{"compound": "xenotime HoPO4", "method": "revPBE+D3", "unit-cell parameter a [Å]": 6.881, "lattice constant c [Å]": 6.030, "measured": "a = 6.892, c = 6.034 Å (powder X-ray diffraction)"}
{"compound": "smithsonite (ZnCO3)", "method": "LAK", "unit-cell parameter a [Å]": 4.677, "lattice constant c [Å]": 15.102, "measured": "a = 4.66, c = 15.02 Å (smithsonite)"}
{"compound": "Cs3Cu2I5", "space_group": "Pnma, orthorhombic", "method": "rev-vdW-DF2", "unit-cell parameter a [Å]": 10.117, "b-axis lattice constant [Å]": 11.589, "lattice constant c [Å]": 14.184, "measured": "a = 10.174, b = 11.653, c = 14.362 Å (diffraction, on the paper's own axes)"}
{"compound": "FeGa3", "space_group": "P4_2/mnm, tetragonal", "method": "optB88-vdW", "unit-cell parameter a [Å]": 6.262, "lattice constant c [Å]": 6.587, "measured": "a = 6.266, c = 6.559 Å (Guinier X-ray powder diffraction)"}
{"compound": "RbSn2Br5", "space_group": "I4/mcm", "method": "revPBE+D3", "unit-cell parameter a [Å]": 8.327, "lattice constant c [Å]": 14.717, "measured": "a = 8.433, c = 14.735 Å (tetragonal, (NH4)Pb2Br5 type, 295 K, neutron powder diffraction)"}
{"compound": "MoF5", "space_group": "C2/m, monoclinic", "method": "r2SCAN-L", "unit-cell parameter a [Å]": 9.572, "b-axis lattice constant [Å]": 14.315, "lattice constant c [Å]": 5.126, "unit-cell angle β [°]": 96.84, "measured": "a = 9.472, b = 14.12, c = 5.086 Å (single crystal, 100 K, single-crystal XRD, on the paper's own axes)"}
{"compound": "Os2Si3", "space_group": "Pbcn, orthorhombic", "method": "optB86b-vdW", "unit-cell parameter a [Å]": 11.209, "b-axis lattice constant [Å]": 9.006, "lattice constant c [Å]": 5.612, "measured": "a = 11.094, b = 8.927, c = 5.551 Å (diffraction, on the paper's own axes)"}
{"compound": "orthorhombic Sb2S3", "method": "rVV10", "unit-cell parameter a [Å]": 11.500, "b-axis lattice constant [Å]": 3.928, "lattice constant c [Å]": 11.280, "measured": "a = 11.334 Å (powder XRD, on the paper's own axes)"}
{"compound": "ZrCl4", "space_group": "P2/c, monoclinic", "method": "HSE06", "unit-cell parameter a [Å]": 6.971, "b-axis lattice constant [Å]": 8.278, "lattice constant c [Å]": 6.314, "unit-cell angle β [°]": 105.45, "measured": "a = 6.361, b = 7.407, c = 6.256 Å (X-ray diffraction, on the paper's own axes)"}
{"compound": "InBr", "space_group": "Cmcm, orthorhombic", "method": "revPBE", "remark": "it relaxed far from the starting structure", "unit-cell parameter a [Å]": 4.819, "b-axis lattice constant [Å]": 18.876, "lattice constant c [Å]": 4.826, "measured": "a = 4.46, b = 12.39, c = 4.73 Å (diffraction, on the paper's own axes)"}
{"compound": "alpha-Fe", "method": "PBE", "unit-cell parameter a [Å]": 2.832, "measured": "a = 2.866 Å (bcc, powder XRD)"}
{"compound": "BaAg2SnS4", "space_group": "I222", "method": "HSE06", "unit-cell parameter a [Å]": 6.852, "b-axis lattice constant [Å]": 7.318, "lattice constant c [Å]": 8.218, "measured": "a = 6.885, b = 7.122, c = 8.136 Å (single crystal, single-crystal X-ray diffraction, on the paper's own axes)"}
{"compound": "γ'-Bi2MoO6", "method": "BLYP", "remark": "it relaxed far from the starting structure", "unit-cell parameter a [Å]": 17.782, "b-axis lattice constant [Å]": 23.707, "lattice constant c [Å]": 5.900, "unit-cell angle β [°]": 90.42}